Computed values

In2S3 (Pmmn) by DFT (PBE) => ΔH_f -0.5 eV per atom; vs experiment: In2S3 (I41/amd): formation enthalpy = -360 kJ/mol (298 K, thermochemical tables)
2H delafossite CrCuO2 by DFT (r2SCAN) => crystal density 5.66 g/cc, E_hull (compound itself excluded from the hull) -50 meV per atom, cohesive energy E_c 5.03 eV per atom
Al2YLuO6 (Pmn2_1) by DFT (PBE) => calculated bandgap 5.8 eV
Ir2Sn3Bi3 (R-3) by DFT (r2SCAN) => crystal density 10.33 g/cc, E_hull (compound itself excluded from the hull) 148 meV per atom, cohesive energy E_c 3.90 eV per atom, D(E_F) 0.61 per eV per atom
Si2H6S (P4_2nm) by r2SCAN+rVV10 => crystal density 1.15 g/cc, E_hull (compound itself excluded from the hull) 16 meV per atom, cohesive energy E_c 3.09 eV per atom
NbCrCa2O6 (P2_1/c) by r2SCAN+U => calculated bandgap 2.5 eV
PbPdRh (Pnma) by DFT (r2SCAN) => magnetic moment per atom 0.0 Bohr magnetons per atom
SnYb (P4/mmm) by DFT (r2SCAN) => crystal density 9.18 g/cc, E_hull (compound itself excluded from the hull) 13 meV per atom, cohesive energy E_c 3.37 eV per atom, D(E_F) 0.61 per eV per atom
SrO2 (I4/mmm) by DD-r2SCANH with spin-orbit coupling => calculated bandgap 6.4 eV
RuOF3 (Cc) by hybrid DFT (HSE06) => ΔH_f -1.5 eV per atom
Cu3AsSe4 (I-42m) by DFT (r2SCAN) => mean atomic volume 21 Å³ per atom
RbNbWO6 (Ima2) by DFT (r2SCAN) => mean atomic volume 16 Å³ per atom